Computed values

Crystal  Space group  System  Functional  Remark  Result  lab value
ordered GaP$_{0.4}$As$_{0.4}$Sb$_{0.2}$  Imm2  -  PBEsol  -  lowest optical phonon frequency at Γ (imaginary shown as negative) 50.09 cm-1; mean phonon thermal conductivity κ$_{ph}$ at a temperature of 300 K 17.58 W/(m·K); average lattice thermal conductivity of the isotopically pure crystal at 300 K 17.92 W/(m·K)  -
ordered Mg$_{0.75}$Zn$_{0.25}$O  R-3m  -0.5% uniaxial strain along [0001]  r2SCAN  -  average transverse strain 0.097 %  -
Cu$_{2}$HgSiS$_{4}$  I-42m  -  PBEsol  -  direction-averaged hole mass m$_{h}$ (harmonic mean) 0.326 m_0; shear modulus (VRH average) 30.44 GPa; aggregate Young's modulus Y (VRH) 81.59 GPa; C$_{11}$ 112.8 GPa; C$_{12}$ 75.45 GPa; C$_{13}$ 71.31 GPa  -
alpha′-Ag$_{3}$In  Pm-3m  +2.25% shear strain between [001] and [110]  r2SCAN+SOC  -  DOS within ~0.2 eV of E$_{F}$ 0.289 states/eV per atom; mean magnitude of the group velocity on the Fermi surface 12.57 10⁵ m/s; tangential stress 0.449 GPa  -
TlAl$_{3}$P$_{4}$  P3m1  -  PET-OMat-S (machine-learned potential)  -  V/N 22.5 Å³ per atom  -
RbNaTa2O6  Fm-3m  -  PBEsol  -  lowest optical phonon frequency at Γ (imaginary shown as negative) -28.95 cm-1; ε$_{∞}$ (isotropic average) 5.545; long-wavelength refractive index n$_{∞}$ averaged over polarisation directions 2.355; extraordinary minus ordinary refractive index 0.000  -
TiGaSi  Cmcm  +1.6% uniaxial strain along [010], other dimensions held  HSE06  -  calculated electronic band gap 0.00 eV  -
TaSiGe  P3212  -  HSE06  -  formation enthalpy -0.39 eV atom⁻¹  -
Heusler Rh2CuSn  Fm-3m  -  rev-vdW-DF2  -  V/N 15.3 Å³ per atom  volume = 14.51 Å³/atom (diffraction)
LaGeN$_{2}$F  Cmcm  -  HSE06  -  calculated electronic band gap 2.61 eV  -
AlPS4  I-4  -  MACE-MPA-0 (machine-learned potential)  -  V/N 23.4 Å³ per atom  AlPS4 (P222): volume = 23.99 Å³/atom (diffraction)
TaWS$_{3}$Te  P3m1  -  rev-vdW-DF2  without LO-TO splitting  highest-frequency Γ mode without LO–TO splitting 386 cm-1  -
AgPSe  Pnma  -  r2SCAN  -  DOS within ~0.4 eV of E$_{F}$ 0.117 states/eV per atom  -
BaSr$_{3}$Ca$_{2}$S$_{6}$  Cm  -  PBEsol  -  total (electronic + ionic) dielectric constant 12.3  -
CdLuAlSe$_{3}$Te  P1  -  r2SCAN  -  crystallographic density D$_{x}$ 5.271 g/cc; mean nearest-neighbor separation 2.509 Å; lattice constant a 5.879 Å; lattice parameter b 5.924 Å; c 7.373 Å; average Lu-site bond length (4 nearest neighbors) 2.731 Å  -
InYAuAg  F-43m  -  PBEsol  -  calculated electronic band gap 0.00 eV  -
LaCuO$_{2}$  P6$_{3}$/mmc  -  rev-vdW-DF2  -  electron effective mass 0.97 m_0  -
Mg$_{3}$SSe$_{2}$  P3m1  -  PBEsol  -  calculated minimum direct band gap 2.603 eV  -
V$_{2}$Pd$_{8}$NiRu  C2/m  +1.6% uniaxial strain along [010]  PET-OMat-S (machine-learned potential)  -  E(ε) − E(0) 1.842 meV per atom; axial stress under uniaxial loading (tensile positive) 2.514 GPa  -
ordered Ni$_{2}$Ge$_{0.5}$Si$_{0.5}$  P4/mmm  -  PBEsol  -  formation enthalpy -0.32 eV atom⁻¹  -
Ti3N4  C2/m  -  HSE06  -  calculated minimum direct band gap 1.247 eV  -
BaHgAsH  P4/nmm  -1.5% biaxial strain in the (001) plane  PBEsol  doubtful  c 8.683 Å  -
cubic BaFeO$_{3}$  Pm-3m  at 6 GPa  PBEsol+U  -  DOS within ~0.2 eV of E$_{F}$ 0.379 states/eV per atom; spin polarization ratio near the Fermi energy 20.72 %; maximum site-projected spin moment 3.952 Bohr magnetons  -
TiAuIn  F-43m  -  PBEsol  -  electron effective mass 0.56 m_0  -
Ag$_{8}$TeF$_{6}$  R-3  -  PBEsol  -  B$_{0}$ 57 GPa  -
alpha-CuGaO$_{2}$  -  -  SCAN  -  calculated electronic band gap 1.24 eV  band gap = 2.55 eV (powder, optical absorption)
ScPdCu  I4mm  -  HSE06  doubtful: it includes the strain energy of another functional's geometry  formation enthalpy -0.68 eV atom⁻¹  -
Lu$_{2}$PdAg  P4/mmm  on the lattice of Y2PdAg  PET-OMat-S (machine-learned potential)  without LO-TO splitting  highest-frequency Γ mode without LO–TO splitting 107 cm-1  -
Ti2SnSe6  P-3m1  -  rVV10  without LO-TO splitting  highest-frequency Γ mode without LO–TO splitting 263 cm-1  -
BaMn2PAs  I4mm  -  HSE06  doubtful: it relaxed to a cell whose proportions differ from the given one's by over 8%  lowest optical phonon frequency at Γ (imaginary shown as negative) 58.20 cm-1  -
ordered Nb$_{0.5}$Ta$_{0.5}$B  Pmc2$_{1}$  -  LDA  -  formation enthalpy -0.84 eV atom⁻¹  -
ordered LiCaP$_{0.5}$As$_{0.5}$  P-6m2  -  PBEsol  -  calculated electronic band gap 0.89 eV  -